First-principles data

crystal & space group & case & functional & remark & calculated E$_g$ (direct) [eV] & experiment \\
\hline
orthorhombic Sr$_2$(VO)$_3$(SeO$_3$)$_5$ & No. 62 & - & r2SCANh & - & 3.26 & - \\
cubic neodymium(III) nitride & No. 225 & - & B3LYP & 4f levels left out & 1.23 & - \\
Pb2Nb2O3(SeO3)4 & C2/c & on the r2SCAN structure & r2SCANh & - & 3.77 & - \\
rhombohedral chromium sesquioxide & No. 167 & r2SCAN+U relaxed structure & mTASK & - & 2.72 & Cr2O3 (corundum, R-3c): smallest direct gap 3.2 eV (film, 300 K, UV-Vis-IR absorption) \\
La2O2(SO4) & C2/c & - & r2SCAN meta-GGA & - & 5.50 & band gap 5.3 eV (monoclinic) \\
Y3Sc2Al3O12 & Ia-3d & - & r2SCAN+D4 & - & 4.99 & band gap 6.0 eV (garnet, 298 K) \\
trigonal Rb$_3$Sb$_2$Br$_9$ & No. 164 & - & optB88-vdW & - & 1.81 & optical gap 2.48 eV (at an unstated temperature) \\
monoclinic nickel hexathiohypodiphosphate & No. 12 & structure relaxed with r2SCAN+rVV10 & r2SCANh & - & 2.73 & optical gap 1.8 eV (roughly, the onset of absorption above weak d–d peaks, between 10 and 400 K, by spectroscopic ellipsometry, on a single crystal) \\
orthorhombic plumbous chloride & - & - & optB88-vdW & - & 3.87 & band gap 4.86 eV (orthorhombic, 5 K, from n=1 and n=2 excitons, assumed hydrogenic, exciton series) \\
antifluorite rubidium(I) oxide & No. 225 & - & HSE06+D3 & - & 3.73 & - \\
cubic thallium monoiodide & - & - & r2SCAN+D4 & - & 2.48 & TlI (Cmcm): band gap 2.79 eV \\
orthorhombic Cu$_3$SbSe$_3$ & No. 62 & - & HSEsol & - & 1.62 & - \\
orthorhombic CsGeB$_3$O$_7$ & No. 33 & geometry optimized with r2SCAN & r2SCAN0 & - & 7.85 & band gap 5.76 eV \\
orthorhombic nickelous sulfate & No. 63 & - & revTPSS & - & 1.86 & - \\
monoclinic K$_4$Ge(P$_2$S$_6$)$_2$ & No. 15 & structure relaxed with r2SCAN+rVV10 & LC-ωPBE & - & 8.28 & - \\
rhombohedral tetraboron carbide & - & geometry optimized with r2SCAN & HSE06 with spin-orbit coupling & - & 2.55 & band gap 2.09 eV (optical measurements) \\
ThOS & P4/nmm & - & r2SCAN meta-GGA & - & 1.53 & band gap 2.22 eV (single crystal, single-crystal optical absorption) \\
cubic thallium monochloride & No. 221 & structure relaxed with r2SCAN+rVV10 & B3LYP & - & 3.24 & smallest direct gap 3.42 eV \\
GaMo4S8 & F-43m & - & r2SCAN0 & - & 1.78 & - \\
orthorhombic ScSI & No. 59 & structure relaxed with r2SCAN+rVV10 & r2SCAN0 & - & 3.67 & - \\
tetragonal europium diselenide & No. 140 & - & HSEsol & - & 1.42 & - \\
tetragonal Zn$_3$P$_2$S$_8$ & No. 118 & geometry optimized with r2SCAN & G₀W₀@HSE06 & - & 4.38 & band gap 3.12 eV (optical) \\
monoclinic lithium triniobate & No. 14 & - & r2SCAN+rVV10 & - & 3.65 & band gap 3.71 eV (powder, diffuse reflectance) \\
scheelite-type barium tungsten oxide & - & - & HSE06+D3 & - & 6.48 & - \\
tetragonal spinel zinc manganese oxide & - & - & LAK & - & 1.47 & band gap 1.7 eV (spinel, p-type) \\
tetragonal Na$_2$Ti$_2$As$_2$O & No. 139 & - & HSEsol & - & 0.57 & - \\
trigonal CaZn$_2$N$_2$ & No. 164 & - & RPBE & - & 0.55 & band gap 1.92 eV (trigonal, isostructural to CaMg2N2, ceramic, 300 K, photoluminescence) \\
half-Heusler zirconium nickel stannide & - & - & RPBE & - & 0.93 & smallest direct gap 1.0 eV (half-Heusler, single crystal, optical reflectivity with Kramers-Kronig analysis) \\
Pb7O4(BO3)Br3 & C2/c & on the r2SCAN structure & G₀W₀@r2SCAN, plus r2SCAN's shift by spin-orbit coupling & - & 3.19 & - \\
KSb5S8 & Pc & on the r2SCAN+rVV10 structure & LAK & it relaxed far from the starting structure & 2.01 & optical gap 1.82 eV (crystalline) \\
monoclinic Ba$_2$V$_2$Te$_2$O$_{11}$ & No. 11 & geometry optimized with r2SCAN & HSE06 with spin-orbit coupling & - & 4.60 & - \\
tetragonal dimercury difluoride & No. 139 & - & r2SCAN-L & - & 2.55 & - \\